γ-InSe (space group R3m), +2% uniaxial strain along [11-20] by PET-MAD-S 1.6+D3(BJ) (machine-learned potential) → cell volume per atom 29.5 Å3/atom
WAl4 (space group No. 87) by DFT (PBE) → cell volume per atom 15.5 Å3/atom
Zr2InC MAX phase by DFT (PBEsol) → cell volume per atom 17.9 Å3/atom
TiO2 (titanium(IV) oxide) (space group No. 62) by GFN1-xTB (tight binding) (remark: doubtful: it relaxed to a cell whose proportions differ from the given one's by over 8%) → cell volume per atom 14.8 Å3/atom; vs lab value: TiO2 (P42/mnm): volume = 10.40 Å³/atom (diffraction)
Hf2Zr3VN6 (space group C2), -1.5% uniaxial strain along [010] by DFT (PBEsol) → cell volume per atom 11.1 Å3/atom
Zr3TiO8 (space group No. 215) by PBEsol+U → cell volume per atom 10.7 Å3/atom
Ta2Se5 (space group No. 59) by DFT (PBEsol) → cell volume per atom 31.0 Å3/atom
In (space group Im-3m) by DFT (PBE) → cell volume per atom 27.7 Å3/atom; vs lab value: In (I4/mmm): volume = 26.14 Å³/atom (diffraction)
CdZn4S5 (space group R3m) by PET-OMat-S (machine-learned potential) → cell volume per atom 21.3 Å3/atom
PtPdTeSe3 (space group No. 7), biaxially strained by +3% in the (001) plane by rev-vdW-DF2 → cell volume per atom 23.8 Å3/atom
Mn3Ge (space group Pm-3n) by DFT (PBEsol) → cell volume per atom 11.2 Å3/atom
CaPbAl4Te8 (space group No. 89) by PET-MAD-S 1.6 (machine-learned potential) → cell volume per atom 32.3 Å3/atom
fcc metallic silver by DFT (PBEsol) → cell volume per atom 16.7 Å3/atom; vs lab value: volume = 16.87 Å³/atom (diffraction)
V6BC3 (space group No. 38) by DFT (PBEsol) → cell volume per atom 9.1 Å3/atom
Ga3AsSb2 (space group P3m1) by PBE+D3 → cell volume per atom 27.7 Å3/atom
Ge2SSe3 (space group C2), +1.2% biaxial strain in the (001) plane by DFT (r2SCAN) → cell volume per atom 27.5 Å3/atom
Ga3P2As (space group No. 156) by DFT (PBE) → cell volume per atom 22.2 Å3/atom
ScTaO4 (scandium orthotantalate) (space group No. 115) by DFT (PBEsol) → cell volume per atom 10.4 Å3/atom
LaSi2NbO8 (space group No. 119) by DFT (PBE) → cell volume per atom 12.1 Å3/atom
Sn3Ge4Te7 (space group C2/m), +1.5% biaxial strain in the (010) plane by DFT (r2SCAN) → cell volume per atom 29.6 Å3/atom
NaNiTiO4 (space group No. 74) by PBE+U → cell volume per atom 11.8 Å3/atom
CdPO3 (space group No. 146) by SevenNet-l3i5 (machine-learned potential) → cell volume per atom 17.8 Å3/atom
Hf2TiVO8 (space group No. 10) by DFT (PBE) → cell volume per atom 11.5 Å3/atom
Ba2TiZrO6 (space group No. 123), P = 3 GPa by DFT (PBEsol) → cell volume per atom 13.4 Å3/atom